Mn2OSe (P-4m2) | r²SCAN+rVV10 | ρ: 5.04 g/cm³ | formation energy ΔEcp relative to the most competing phases: 43 meV/atom | crystal binding energy relative to isolated atoms: 4.50 eV/atom
manganese cobalt iridium silicide MnCoIr2Si2 (P21/m) | r²SCAN | largest local moment: 3.81 Bohr magnetons | Js: 0.00 T | absolute spin polarisation at the Fermi level: 0.0 % | energy by which FM order is favored over the best competing order: -2.4 meV per magnetic atom
ilmenite-type MgMnO3 | r²SCAN+U | ρ: 4.37 g/cm³ | formation energy ΔEcp relative to the most competing phases: -13 meV/atom
potassium copper sulfide KCu5S3 (P2/m) | r²SCAN+rVV10 | V/N: 17.1 Å³/atom
BeSO4 (Cc) | r²SCAN | total magnetic moment per atom: 0.00 μB/atom
NaInAl2S4 (P4/mcc), start: r²SCAN | GW (G0W0 from r²SCAN) | calculated bandgap: 1.12 eV
yttrium nickel carbide YNiC2 (Amm2) | r²SCAN | total magnetic moment per atom: 0.00 μB/atom
Y2Co3Ni (C2/c) | r²SCAN | total magnetic moment per atom: 0.53 μB/atom
B1 Co3 O6 (P21) | r²SCAN+U | ρ: 5.46 g/cm³ | formation energy ΔEcp relative to the most competing phases: 42 meV/atom
erbium nickel phosphide ErNi4P2 (P42/mnm) | r²SCAN | enthalpy of formation: -0.88 eV/atom
TlTaTe3 (P63/mmc) | HSE | calculated bandgap: 0.00 eV
I1 N1 O1 (Pnma) | r²SCAN+D4 | ρ: 3.24 g/cm³ | formation energy ΔEcp relative to the most competing phases: 305 meV/atom
Fe-Sn compound FeSn3 (Cmce) | GGA-PBE | ρ: 7.77 g/cm³ | formation energy ΔEcp relative to the most competing phases: 53 meV/atom | crystal binding energy relative to isolated atoms: 3.55 eV/atom | D(EF): 0.63 per eV per atom
B2 BaTe | r²SCAN | V/N: 38.2 Å³/atom; vs experiment: BaTe (Fm-3m): volume 42.62 Å³/atom (diffraction)
Na3AuO2 (C2/m) | r²SCAN | ρ: 4.54 g/cm³ | formation energy ΔEcp relative to the most competing phases: 19 meV/atom
sodium magnesium iodide Na2MgI4 (Pnma) | diffusion Monte Carlo on cohesion (with LDA's fixed nodes, against r²SCAN) | ΔE_coh (DMC − DFT): 0.09 eV/atom
Sc-Cu-Be compound Sc2Cu2Be15 (C2/m) | GGA-PBE | modulus of rigidity (G): 102 GPa | Young modulus: 237 GPa
potassium gold sulfide KAuS2 (Pmmm) | HSEsol | total magnetic moment per atom: 0.00 μB/atom
AgZnSi3As5 (P1) | r²SCAN | total magnetic moment per atom: 0.00 μB/atom
scandium nickel germanide Sc2Ni3Ge (P63/mmc) | r²SCAN | total magnetic moment per atom: 0.00 μB/atom
lithium aluminum molybdenum oxide Li5Al3Mo2O10 (C2/m) | r²SCAN+U | ρ: 4.32 g/cm³ | formation energy ΔEcp relative to the most competing phases: 43 meV/atom
Zn-Al-Sn compound Zn2AlSn5 (P-1) | r²SCAN | calculated bandgap: 0.00 eV
tetragonal Heusler Rh2FeSb | r²SCAN | ρ: 10.71 g/cm³ | formation energy ΔEcp relative to the most competing phases: 115 meV/atom | crystal binding energy relative to isolated atoms: 4.79 eV/atom | D(EF): 0.49 per eV per atom
thallium titanium fluoride Tl2TiF6 (P-3m1) | r²SCAN | V/N: 16.1 Å³/atom
LiCaN (Pnma) | HSE | calculated bandgap: 2.43 eV
H1 La1 Te1 (P-6m2) | r²SCAN+rVV10 | compression modulus: 66 GPa
strontium lanthanum chromium oxide SrLaCrO4 (I4mm) | r²SCAN | V/N: 13.2 Å³/atom
Cl4 P1 (Cm) | r²SCAN+rVV10 | total magnetic moment per atom: 0.00 μB/atom
barium lanthanum manganese oxide Ba2La2Mn4O11 (Cmmm) | PBEsol+DMFT at 600 K | spectral weight on magnetic ions normalised to the total at the poorer edge of the DMFT energy gap, assigned 0 if there is no gap or a broad band sets it: 67 % | mean long-time local moment on manganese in dynamical mean-field theory: 3.9 Bohr magnetons
Cs3Rb2Br2Cl3 (P4/mmm) | HSE | calculated smallest direct band-gap energy Eg,dir: 5.80 eV
Ge1 I3 Tl1 (R3m) | r²SCAN | total magnetic moment per atom: 0.00 μB/atom
potassium magnesium hydride K4MgH6 (R-3c) | r²SCAN+rVV10 | V/N: 17.9 Å³/atom